We ran PBEsol on the (100) surface of Cs2MoOCl5 (I4mm) (3.6 Å film) and found that its largest atomic spin magnetic moment is 0.442 Bohr magnetons.
We ran M08-HX on a Sn_{P} center (site 1 of 2) in CaP (P6̄2m) (substituted fraction x = 1/18) and found that its largest atomic spin magnetic moment is 0.325 Bohr magnetons.
We ran HSE06 on the (001) facet of perovskite YVO₃ (Pnma) (7.8 Å thick film) and found that its largest atomic spin magnetic moment is 1.645 Bohr magnetons.
We ran HSE06 on BaCuCrTe₃ (P2₁/m) and found that its largest atomic spin magnetic moment is 3.473 Bohr magnetons.
When an Ir_{W} center in wolframite-type MgWO₄ (P2/c) (substituted fraction x = 1/8) is calculated with LDA (remark: doubtful: differences from other cells or methods may come from unequal k-meshes, smearings or other settings), the largest atomic spin magnetic moment is 1.350 Bohr magnetons.
When a Si_{In} center in UIn₃ (Pm3̄m) (substituted fraction x = 1/24) is calculated with r²SCAN (remark: doubtful: the result may have an error that comes from the set-up or the analysis), the largest atomic spin magnetic moment is 2.474 Bohr magnetons.
When a Bi_{Te} center (site 2 of 2) in BaSrAg₂Te₂F₂ (P4mm) (substituted fraction x = 1/8) is calculated with Hartree-Fock, the largest atomic spin magnetic moment is 0.414 Bohr magnetons.
When Li₆CuB₄O₁₀ (P1) is calculated with r²SCAN, the largest atomic spin magnetic moment is 0.650 Bohr magnetons.
When an ultrathin sheet of CoCrS₂Br₂ (P2₁/m) (2L) is calculated with rev-vdW-DF2, the largest atomic spin magnetic moment is 2.830 Bohr magnetons.
When MnSn2 (I4/mcm) is calculated with HSE06, the largest atomic spin magnetic moment is 3.772 Bohr magnetons. In experiments on MnSn2 (I4/mcm), the ordered moment is 2.33 μB (for Mn, neutron diffraction).
When BaV₂CoO₈ (P3̄) is calculated with r2SCAN+rVV10, the largest atomic spin magnetic moment is 3.277 Bohr magnetons.
We ran HSE06 on the (001) surface of MoSn2O6 (P42/mnm) (19.4 Å film) and found that its largest atomic spin magnetic moment is 1.271 Bohr magnetons.
We ran PBEsol on the (11-20) surface of LiTbSe2 (R-3m) (8.1 Å film) and found that its largest atomic spin magnetic moment is 5.870 Bohr magnetons.
When MgLa₂MnO₆ (R3̄) is calculated with r²SCAN, the largest atomic spin magnetic moment is 2.597 Bohr magnetons.
We ran HSE06+D3(BJ) on an ultrathin sheet of ZrVSnSe₆ (Cm) (2L) and found that its largest atomic spin magnetic moment is 1.733 Bohr magnetons.
We ran PBEsol on the (001) facet of NiV₂O₆ (C2/c) (8.0 Å thick film) and found that its largest atomic spin magnetic moment is 1.494 Bohr magnetons.
We ran HSE06 on the (110) facet of MnBiO₄ (I4₁/amd) (5.1 Å thick film) and found that its largest atomic spin magnetic moment is 1.766 Bohr magnetons.
We ran PBEsol on the (010) surface of NaTmS2O8 (P21/m) (10.3 Å film) and found that its largest atomic spin magnetic moment is 1.822 Bohr magnetons.
When the (101) facet of MnFe₂F₈ (I4̄2m) (8.7 Å thick film) is calculated with LDA+U (remark: not the ground state), the largest atomic spin magnetic moment is 4.580 Bohr magnetons.
When UPS (P4/nmm) is calculated with sX-LDA, the largest atomic spin magnetic moment is 2.746 Bohr magnetons. As measured, UPS (P4/nmm) has an ordered moment of 1.6 μB (ZrSiS type, for U).
When Ca₂CrNbO₆ (P2₁/c) is calculated with r²SCAN (remark: not the ground state), the largest atomic spin magnetic moment is 2.506 Bohr magnetons.
We ran r2SCAN+rVV10 on NaCr5Se8 (C2/m) and found that its largest atomic spin magnetic moment is 3.191 Bohr magnetons.
We ran r²SCAN on K₃NaFe₂O₈ (P3̄m1) and found that its largest atomic spin magnetic moment is 1.338 Bohr magnetons.
When Hf2VSnS8 (P2/m) is calculated with HSE06+D3(BJ), the largest atomic spin magnetic moment is 1.084 Bohr magnetons.